First-principles data

RbTlBr4 in I41/a, #88 was studied in r2SCAN meta-GGA, where its average volume per atom equals 39.1 Å³ per atom. NaCuCO3 in Ibca, #73 was studied in r2SCAN+rVV10, where its average volume per atom equals 11.0 Å³ per atom. Within HSE06 hybrid DFT, KBeAs in Pnma, #62 is found to have an average volume per atom of 24.6 Å³ per atom. Within r2SCAN meta-GGA, Ba2(NO3)(OH)3 in P-62m is found to have an average volume per atom of 13.2 Å³ per atom. Experimentally, it has a volume of 13.09 Å³/atom (150 K, diffraction). Within r2SCAN+rVV10, HgScO2 in R-3m, #166 is found to have an average volume per atom of 14.6 Å³ per atom. Within r2SCAN+rVV10, RbKTe2 in Pmc21, #26 is found to have an average volume per atom of 36.7 Å³ per atom. Within r2SCAN+rVV10, bismuth(III) chloride in Pnma, #62 is found to have an average volume per atom of 26.0 Å³ per atom. As measured, BiCl3 (Pna21) has a volume of 27.58 Å³/atom (diffraction). Zr8Zn in P-62m, #189 was studied in r2SCAN+rVV10, where its average volume per atom equals 22.1 Å³ per atom. Ni2PtCuN in P4/mmm, #123 was studied in r2SCAN meta-GGA, where its average volume per atom equals 10.9 Å³ per atom. Within DFT (PBE), Zr3Ga in Pnma, #62 is found to have an average volume per atom of 21.7 Å³ per atom. Mg6Cu16Si7-type Nb6Ni16Ge7 was studied in r2SCAN meta-GGA, where its average volume per atom equals 12.6 Å³ per atom. Within r2SCAN+rVV10, calcium silicon nitride in I-42d, #122 is found to have an average volume per atom of 11.9 Å³ per atom. In the lab, CaSiN2 (Pbca) shows a volume of 12.11 Å³/atom (150 K, diffraction).